With GGA-PBEsol, we obtain for MnCuO₂ (P-1) (+0.5% axial strain in the [100] direction) a volume per atom of 11.2 A^3/atom. In the lab, unstrained MnCuO2 (C2/m) shows a volume of 11.38 Å³/atom (diffraction).
Calculations on PdFe₄Sc₅ (P4/mmm) with PBEsol+DMFT yield a long-time d-shell moment in the paramagnet (maximum over sites) of 1.327 μ_B, a maximum instantaneous local moment of a d shell of 2.096 μ_B and a mass enhancement m*/m of 2.452.
Calculations on L12 Cu₃Pd (Pm-3m) (-2% axial strain in the [001] direction) with EAM (force field) yield a volume per atom of 12.7 A^3/atom. When unstrained Cu3Pd (Pm-3m) is measured, the volume is 12.56 Å³/atom (diffraction).
With HSE, we obtain for Tl6WO12 (R-3) (+2.25% shear strain between [11-20] and [0001]) an optical absorption threshold at 10 per micron of 2.971 eV, a reflectance at 589 nm of 21.54 %, a 589 nm refractive index of 2.726, an extinction coefficient k at 589 nm of 0.120, a 193 nm refractive index of 1.703 and an extinction coefficient k at 193 nm of 1.344.
Calculations on TiHf₃Se₅Te₃ (P3m1) with TASK yield a calculated Eg of 0.00 eV.
Calculations on C₁₅Bi₂O₁₅W₃ (P-1) (under 1.5 GPa) with rVV10 (remark: without LO-TO splitting) yield a highest-frequency Γ mode without LO–TO splitting of 2048 cm-1.
Calculations on FeMn₃Ti₄ (P4/mmm) with PET-OMat-S (machine-learned potential) yield a formation energy per atom of -0.32 eV/atom.
With LDA (VWN), we obtain for TiZrBi (P4/nmm) a D(E) averaged from about 0.2 eV below to about 0.2 eV above EF of 1.353 states/eV per atom.
Calculations on CH₃N₃O₂Se (P-1) (under 2 GPa) with r2SCAN+D3(BJ) (remark: without LO-TO splitting) yield a highest-frequency Γ mode without LO–TO splitting of 3202 cm-1.
With GGA-PBEsol, we obtain for Al₂Ca₂SiGeO₈F₂ (C2) a G_Hill of 67.99 GPa, a Young's modulus E in the Hill approximation of 172.3 GPa, a Poisson's ratio (Voigt–Reuss–Hill average) of 0.267, a longitudinal sound speed in the polycrystalline material of 7.553 km s⁻¹ and a vt (polycrystal) of 4.259 km s⁻¹.
With BEEF-vdW, we obtain for C₆H₂B₂Cl₂Se₄ (P-1) (-2% equibiaxial strain in (001)) an electron band mass of 1.18 m_e.
With r²SCAN, we obtain for TaCrSr₂O₆ (P4/mbm) (remark: not the ground state; doubtful) an electron band mass of 0.50 m_e.
With DD-RSH-CAM, we obtain for C₁₄H₂₂Cl₂Cu₂N₄O₂ (P-1) a calculated Eg (direct) of 2.628 eV.
With r2SCAN+D3(BJ), we obtain for SnZnN₂ (P2₁/c) a volume per atom of 14.0 A^3/atom.
Calculations on FeY₂C (Immm) (-0.5% equibiaxial strain in (001)) with r²SCAN yield a D(E) averaged from about 0.2 eV below to about 0.2 eV above EF of 0.492 states/eV per atom, a mean carrier speed at the Fermi energy of 3.466 10⁵ m/s, a spin polarization near the Fermi level of -7.18 % and a max. atomic spin moment ms of 1.705 μ_B.
Calculations on Rb₂SCl₄Br₂ (I4/mmm) with r²SCAN yield an electron band mass of 0.50 m_e.